Simulation summary

At the DFT-PBEsol level, tetragonal As1 Si1 (space group I4mm) (same cell size and shape as GeAs) shows a ρλ perpendicular to the c-axis of 8.337 10⁻¹⁶ Ω m² and a ρ$_0$ × λ (∥ c) of 56.87 10⁻¹⁶ Ω m². At the DFT-PBEsol level, Ca3Cd (space group Pm-3m) (remark: doubtful) shows a mean Fermi velocity ⟨v$_F$⟩ of 2.671 10⁵ m/s. At the PET-OMat-S (machine-learned potential) level, tetragonal Si11 Sn3 (space group I$\bar{4}$m2) shows an elastic stiffness c44 of 54.77 GPa, a ν$_H$ of 0.247, a H$_V$ (empirical estimate) of 6.596 GPa, a polycrystalline longitudinal sound velocity of 6.195 km/s, a transverse elastic wave velocity in the polycrystal of 3.592 km/s and a Debye temperature Θ$_D$ from the average sound velocity of 415.5 K. According to PET-OMat-S (machine-learned potential), rhombohedral C1 La1 S1 Sc1 (space group R3m) has a G$_{Hill}$ of 40.83 GPa, an E$_{Hill}$ of 107.3 GPa, an elastic stiffness c11 of 135.7 GPa, an elastic stiffness c12 of 86.77 GPa, an elastic stiffness c13 of 62.60 GPa and an elastic stiffness c33 of 173.7 GPa. According to HSE06+D3(BJ), trigonal Hf1 S6 Ti1 Zr1 (space group P3m1) (uniaxial strain ε = +0.75% along [11$\bar{2}$0]) (remark: doubtful) has a calculated minimum direct energy gap of 1.032 eV, an elastic strain energy of 0.524 meV atom⁻¹ and a uniaxial stress (+ tensile, − compressive) of 1.117 GPa. According to DFT-r2SCAN, rhombohedral Bi2 La1 Y1 (space group R$\bar{3}$m) has a calculated band gap E$_g$ of 0.00 eV. At the DD-RSH-CAM level, triclinic As1 Ge2 P1 Se2 (space group P$\bar{1}$) shows a calculated band gap E$_g$ of 1.20 eV. At the AM05 level, trigonal Ag1 Ge1 H6 Tl1 (space group P312) shows a volume of 12.5 A^3/atom. According to DFT-r2SCAN, hexagonal Ga1 Ni1 Ti1 (space group P$\bar{6}$2m) (ε$_{biax}$ = +0.5% in the (10$\bar{1}$0) plane) has a lattice constant c of 3.134 angstrom, a crystal density of 7.122 g/cm3, an average nearest-neighbor distance ⟨d$_{NN}$⟩ of 2.486 angstrom, a minimum first-shell coordination distance d$_{min}$ of Ga of 2.410 angstrom, a maximum first-shell Ga–neighbour separation r$_{max}$ of 2.487 angstrom and a lattice strain perpendicular to the (10$\bar{1}$0) planes of -0.419 %. When unstrained Ga1 Ni1 Ti1 (P-62m) is measured, a = 6.798, c = 3.167 Å (diffraction). At the DFT-HSE06 level, LiRuAs (space group P-62m) shows a calculated band gap E$_g$ of 0.00 eV. According to DFT-PBEsol, tetragonal Al1 As4 N1 Sb4 (space group I$\bar{4}$) (uniaxial strain ε = +0.5% along [110]) has a density of states N(E) averaged over approximately E$_F$ ± 0.2 eV of 0.199 states/eV per atom, an elastic strain energy of 0.050 meV atom⁻¹ and a uniaxial stress (+ tensile, − compressive) of 0.160 GPa. At the DFT-HSE06 level, BaPdZn2 (space group R-3m) shows a volume of 24.8 A^3/atom.